Benchmark for MnP-type CrAs

Band gap
- calculated, SCAN: 0.00 eV
- calculated, LDA: 0.00 eV
- calculated, r²SCAN: 0.00 eV
- calculated, RPBE: 0.00 eV
- calculated, GGA-PBEsol: 0.00 eV
- calculated, GGA-PBE: 0.00 eV
- measured: 0 eV (a metal, no gap)

Density
- calculated, GGA-PBEsol: 7.027 g/cm³
- calculated, GGA-PBE: 6.619 g/cm³
- measured: 6.81 g/cm³ (B31 (MnP type))

Volume
- calculated, PET-OMat-S (machine-learned potential): 15.22 Å³/atom
- calculated, rVV10: 15.98 Å³/atom
- calculated, HSE: 17 Å³/atom
- calculated, vdW-DF2: 18.04 Å³/atom
- calculated, LDA: 13.26 Å³/atom
- calculated, LAK: 17.48 Å³/atom
- calculated, BLYP: 17.33 Å³/atom
- calculated, revPBE: 16.2 Å³/atom
- calculated, PBE0: 16.98 Å³/atom
- calculated, optB86b-vdW: 15.06 Å³/atom
- calculated, SevenNet-0 (machine-learned potential): 16.02 Å³/atom
- calculated, GGA-PBEsol: 14.51 Å³/atom
- calculated, GGA-PBE: 15.88 Å³/atom
- calculated, r²SCAN: 16.71 Å³/atom
- measured: 15.57 Å³/atom (diffraction)